Calculations on monoclinic Al5InP6 (#8) (-3% uniaxial strain along [010]) with r²SCAN+rVV10 yield a calculated band gap Eg of 1.7 eV.
Calculations on cubic tungsten(VI) chloride (#229) (+1% biaxial strain in the (001) plane) with GW (G0W0 from PBE) yield a calculated band gap Eg of 3.9 eV.
Calculations on tetragonal Al2Ga3InP6 (#115) (-1% biaxial strain in the (110) plane) with PBE0@PBE yield a calculated band gap Eg of 2.6 eV.
With HSE06@PBE, we obtain for monoclinic S3Se5Sn4 (#8) (+0.5% uniaxial strain along [100]) a calculated band gap Eg of 1.0 eV.
Calculations on monoclinic Al3GaN4 (#6) (-3% uniaxial strain along [100]) with LDA yield a calculated band gap Eg of 3.3 eV. Experiment gives Al0.75Ga0.25N (alloy, wurtzite, P63mc) a band gap of 5.25 eV (film, 300 K, deep-UV photoluminescence).
Calculations on tetragonal Cd2MgSe3 (#119) with HSE06@PBE yield a calculated band gap Eg of 1.9 eV.
With PBEsol, we obtain for monoclinic Co2GeNi2Si3 (#6) (-1% uniaxial strain along [001]) a calculated band gap Eg of 0.0 eV.
Calculations on orthorhombic Ge2O8SiSn (#71) (+1.5% uniaxial strain along [001]) with PBEsol yield a calculated band gap Eg of 1.9 eV.
With PBE, we obtain for rhombohedral BiO3Ru (#161) (+2.4% uniaxial strain along [0001], other dimensions held) a calculated band gap Eg of 0.0 eV.
With HSE06, we obtain for SrSnO3 (Imma) a calculated band gap Eg of 3.1 eV. Experimentally, SrSnO3 (Pnma) has a band gap of 4.0 eV (approximate value).
With PBE, we obtain for GeSi3 (R3m) (+2.4% uniaxial strain along [0001]) a calculated band gap Eg of 0.4 eV.
Calculations on tetragonal C2VZr (#123) (+1.5% biaxial strain in the (001) plane) with PBEsol yield a calculated band gap Eg of 0.0 eV.
Calculations on rhombohedral Nb3Pb2Ta3 (#155) (+1.2% biaxial strain in the (0001) plane) with PBEsol yield a calculated band gap Eg of 0.0 eV.
Calculations on tetragonal Ge2La3N3O4 (#119) with PBEsol yield a calculated band gap Eg of 0.7 eV.
Calculations on a two-dimensional structure of AsGe2P (+4.5% biaxial strain in its plane) with LDA yield a calculated band gap Eg of 0.9 eV.
With PBE0, we obtain for orthorhombic AlGaPSb (#25) (+2% biaxial strain in the (010) plane, other dimensions held) (remark: doubtful: the step to a band edge, which was taken from another method's bands, may not hold here) a calculated band gap Eg of 1.4 eV.
With PBE, we obtain for hexagonal Ge2Pt6Si (#174) a calculated band gap Eg of 0.0 eV.
With PBEsol+D3(BJ), we obtain for orthorhombic Br3Cl3Cs2Ga2 (#42) a calculated band gap Eg of 0.8 eV.
With HSE03, we obtain for SnCdSSe (Pmc21) (on the lattice of SnGeSSe) a calculated band gap Eg of 0.0 eV.
With PBE+D3(BJ), we obtain for orthorhombic GeO6Si2 (#21) a calculated band gap Eg of 4.5 eV.
Calculations on a sheet of MoSSe with PBE yield a calculated band gap Eg of 0.0 eV.
Calculations on Ca3SbN (Pm-3m) (-1% uniaxial strain along [110]) with GW (G0W0 from PBE) yield a calculated band gap Eg of 0.8 eV.
Calculations on Sr4As2O (I4/mmm) (+1.5% uniaxial strain along [110]) with PBEsol yield a calculated band gap Eg of 1.0 eV.
With WC, we obtain for ScAl3N4 (Pm-3m) (at 12 GPa) a calculated band gap Eg of 1.9 eV.